| crystal | symmetry | system | experimental value | method | remark | top zone-centre optical mode [1/cm] |
|---|---|---|---|---|---|---|
| Hf3Pt2 | P-3m1 | - | - | DFT (r2SCAN) | without LO-TO splitting | 146 |
| ScIn2N3 | P-3m1 | (0001) biaxial strain, ε = -0.5% | - | DFT-PBEsol | without LO-TO splitting | 591 |
| BaSr2ZrSn2O9 | P3m1 | - | - | DFT (r2SCAN) | without LO-TO splitting | 819 |
| Mo2CoB2 | Immm | (001)-plane biaxial strain: +1%, cell clamped out of plane | - | DFT-PBEsol | without LO-TO splitting | 618 |
| Na2LiTaS4 | P-42m | ε_[100] = +2%, uniaxial | - | DFT (r2SCAN) | without LO-TO splitting | 443 |
| BaPd2Al3 | P6/mmm | - | - | PET-OMAD-S (machine-learned potential) | without LO-TO splitting | 324 |
| ordered Si0.5Ge0.5 | R-3m | (11-20)-plane biaxial strain: +3%, cell clamped out of plane | Si0.5Ge0.5 (diamond-type random alloy, Fd-3m): highest zone-centre phonon 490 cm⁻¹ (film, 300 K, Raman scattering) | DFT-PBEsol | without LO-TO splitting | 458 |
| LaPt4Pd | F-43m | - | - | DFT-PBEsol | without LO-TO splitting | 242 |
| TaNb6Zn | Pm-3 | - | - | hybrid DFT (HSE06) | without LO-TO splitting | 265 |
| CuAu-ordered AgInSe2 | P-4m2 | - | AgInSe2 (I-42d): highest zone-centre phonon 219 cm⁻¹ (single crystal, polarised far-infrared reflectivity at room temperature) | DFT-PBEsol | without LO-TO splitting | 204 |
| SrCaY2Au4Zn4 | C2/m | +1.2% biaxial strain in the (001) plane | - | DFT (r2SCAN) | without LO-TO splitting | 183 |
| LiVCoAl | F-43m | (001) biaxial strain, ε = -1.2% | - | DFT-PBEsol | without LO-TO splitting | 540 |
| Cs2AgAs | Cmcm | (001) biaxial strain, ε = +1.5% | - | DFT-PBEsol | without LO-TO splitting | 218 |
| B2 TiCo | - | under +4.5% shear between [001] and [110] | - | MEAM (force field) | without LO-TO splitting | 328 |
| NaAcSbH | P-6m2 | ε_[0001] = +1%, uniaxial | - | DFT-PBEsol | without LO-TO splitting | 844 |
| W3S8O | Cmmm | - | - | GFN1-xTB (tight binding) | without LO-TO splitting | 582 |
| trigonal AgC2N3 | P3121 | +3% [1-100] uniaxial strain, lateral dimensions fixed | - | DFT (r2SCAN) | without LO-TO splitting | 2388 |
| Sr3AlPO3 | P63/mmc | - | - | r2SCAN+D4 | without LO-TO splitting | 964 |
| WTiAl10 | P312 | - | - | PET-OMat-S (machine-learned potential) | without LO-TO splitting | 373 |
| AgAuSn8 | C222 | -1% biaxial strain in the (100) plane | - | DFT-PBEsol | without LO-TO splitting | 152 |
| Zr2Ir3Cd2 | R-3m | ε_[1-100] = +2.4%, uniaxial | - | hybrid DFT (HSE06) | without LO-TO splitting | 203 |
| LaAl2Si2 | P-3m1 | (0001)-plane biaxial strain: +3%, cell clamped out of plane | - | DFT-PBEsol | without LO-TO splitting | 330 |
| Ge2SnN4 | R3m | - | - | DFT (r2SCAN) | without LO-TO splitting | 871 |
| In3AlSbAs3 | Cm | - | - | DFT-PBEsol | without LO-TO splitting | 341 |